Calculated properties

Q: What does PBEsol give for In$_{2}$Ge$_{2}$Te$_{7}$ in Fd$\bar{3}$m?
A: The cell volume per atom is 31.0 Å3/atom.

Q: What does r2SCAN give for Ga$_{5}$Ni$_{2}$La in Immm?
A: The cell volume per atom is 16.8 Å3/atom.

Q: What does r2SCAN give for Al$_{5}$P$_{2}$AsN$_{2}$ in I$\bar{4}$m2?
A: The cell volume per atom is 16.1 Å3/atom.

Task: estimate the PBEsol result for Rh4Bi4SeS3 in R3.
Answer: cell volume per atom 19.5 Å3/atom

Q: What does PET-OMat-S (machine-learned potential) give for D03 GaFe$_{3}$ (at 6 GPa)?
A: The cell volume per atom is 11.1 Å3/atom.
In experiments on GaFe3 (Pm-3m) at ambient pressure, the volume is 12.67 Å³/atom (diffraction).

Task: estimate the rev-vdW-DF2 result for cadmium germanium nitride in I$\bar{4}$m2.
Answer: cell volume per atom 20.9 Å3/atom

Q: What does r2SCAN give for CsI$_{2}$ in C2/m?
A: The cell volume per atom is 55.7 Å3/atom.

Task: estimate the HSE06 result for strontium gallium tantalate in C2/m.
Answer: cell volume per atom 12.2 Å3/atom
When Sr2GaTaO6 (I4/m) is measured, the volume is 12.27 Å³/atom (298 K, diffraction).

Task: estimate the r2SCAN result for Ir5Ru3 in P4/mmm.
Answer: cell volume per atom 13.9 Å3/atom

Q: What does r2SCAN+SOC give for AuSiAs in R3m (-3% uniaxial strain along [11-20])?
A: The cell volume per atom is 22.1 Å3/atom.

Q: What does PBEsol give for Ba$_{2}$STe in R$\bar{3}$m?
A: The cell volume per atom is 36.7 Å3/atom.

Q: What does r2SCAN give for Al$_{4}$NiPdY$_{2}$ in Amm2?
A: The cell volume per atom is 18.5 Å3/atom.

Q: What does PBEsol give for B3 magnesium telluride?
A: The cell volume per atom is 33.4 Å3/atom.
Experimentally, MgTe (P63mc) has a volume of 32.42 Å³/atom (diffraction).

Task: estimate the HSE06 result for Sb$_{4}$S$_{5}$Te in C2/m.
Answer: cell volume per atom 34.6 Å3/atom

Q: What does HSE06 give for AlGa$_{5}$P$_{6}$ in C222?
A: The cell volume per atom is 20.4 Å3/atom.

Task: estimate the HSE06 result for B19 PtV.
Answer: cell volume per atom 13.8 Å3/atom
Experimentally, PtV (P4/mmm) has a volume of 14.08 Å³/atom (diffraction).

Task: estimate the SCAN+rVV10 result for inverse Heusler CoFe$_{2}$Si (-0.75% biaxial strain in the (001) plane).
Answer: cell volume per atom 10.5 Å3/atom

Q: What does PET-OMat-S (machine-learned potential) give for SnTiBa$_{2}$O$_{6}$ in Fm$\bar{3}$m (at 6 GPa)?
A: The cell volume per atom is 13.4 Å3/atom.

Q: What does EAM (force field) give for Cu$_{2}$PtCo in C2/m?
A: The cell volume per atom is 12.2 Å3/atom.

Q: What does PBEsol+D3 give for InKO$_{2}$ in R$\bar{3}$m?
A: The cell volume per atom is 14.2 Å3/atom.

Task: estimate the HSE06 result for ZrRhNiZn in F-43m.
Answer: cell volume per atom 14.8 Å3/atom

Q: What does r2SCAN give for TiVB4 in P6/mmm (1 + 1 superlattice)?
A: The cell volume per atom is 8.1 Å3/atom.

Task: estimate the HSE06 result for Ga$_{2}$InP$_{3}$ in I$\bar{4}$m2 (+2.4% biaxial strain in the (001) plane).
Answer: cell volume per atom 22.6 Å3/atom

Task: estimate the PBEsol result for Be$_{2}$Cd$_{3}$SeTe$_{4}$ in I$\bar{4}$m2.
Answer: cell volume per atom 27.7 Å3/atom

Q: What does PET-OMAD-S (machine-learned potential) give for AlGa$_{3}$N$_{2}$P$_{2}$ in Cmm2?
A: The cell volume per atom is 15.2 Å3/atom.

Q: What does PBEsol give for Mg6NiPtPd4 in I4/mmm?
A: The cell volume per atom is 15.2 Å3/atom.

Task: estimate the MACE-MPA-0+D3(BJ) (machine-learned potential) result for H$_{2}$InCl$_{5}$ in P1.
Answer: cell volume per atom 26.1 Å3/atom

Task: estimate the PBEsol result for Sn2Ge2STe3 in R3m.
Answer: cell volume per atom 26.8 Å3/atom

Q: What does r2SCAN+D3(BJ) give for AlGa$_{4}$P$_{5}$ in Imm2?
A: The cell volume per atom is 20.1 Å3/atom.

Q: What does r2SCAN give for Sn$_{3}$PO$_{4}$F$_{3}$ in R3?
A: The cell volume per atom is 17.4 Å3/atom.
In experiments on it, the volume is 17.34 Å³/atom (diffraction).

Task: estimate the LDA result for TiAl3 in P-1.
Answer: cell volume per atom 15.0 Å3/atom

Task: estimate the r2SCAN+rVV10 result for NiAs-type titanium monosulphide.
Answer: cell volume per atom 14.7 Å3/atom
As measured, it has a volume of 15.18 Å³/atom (diffraction).